Simulation summary

Pb2CdSnSe4 in R3m, +0.8% uniaxial strain along [0001]
functional: DFT-HSE06
calculated minimum direct band gap: 0.690 eV
energy relative to the unstrained structure: 0.259 meV per atom
applied uniaxial stress (σ > 0 for tension): 0.394 GPa

M'-yttrium orthotantalate in #13, biaxial ε_∥ = -1%, (100) plane
functional: DFT-HSE06
calculated minimum direct band gap: 6.122 eV
experiment: unstrained YTaO4 (C2/c): band gap 5.0 eV (transmittance)

K2SnSe3 in #2
functional: DFT-HSE06
calculated minimum direct band gap: 2.658 eV

wurtsalt ZnZrN2 in #156
functional: DFT-HSE06
calculated minimum direct band gap: 3.856 eV

SrHOCl in #186
functional: DFT-r2SCAN
calculated minimum direct band gap: 5.724 eV

Li2BaSnO4 in #121
functional: DFT-HSE06
calculated minimum direct band gap: 4.354 eV

InGaAl2N4 in Cm
functional: DD-r²SCANH
calculated minimum direct band gap: 3.526 eV

InGa2AlAs4 in #111
functional: DFT-r2SCAN
calculated minimum direct band gap: 0.923 eV

wurtzite CdSe in P63mc, at 0.5 GPa
functional: DFT (LDA)
calculated minimum direct band gap: 0.344 eV
experiment: CdSe (hexagonal, P63mc) at ambient pressure: band gap 1.74 eV

fluorite thorium oxide
functional: DFT-HSE06
calculated minimum direct band gap: 6.261 eV
experiment: band gap 5.4 eV (fluorite (cubic), single crystal, spectroscopic ellipsometry)

LiTlSSe in #24
functional: BLYP
calculated minimum direct band gap: 0.733 eV

Ba4H4IBr3 in #107
functional: DFT-HSE06
calculated minimum direct band gap: 4.083 eV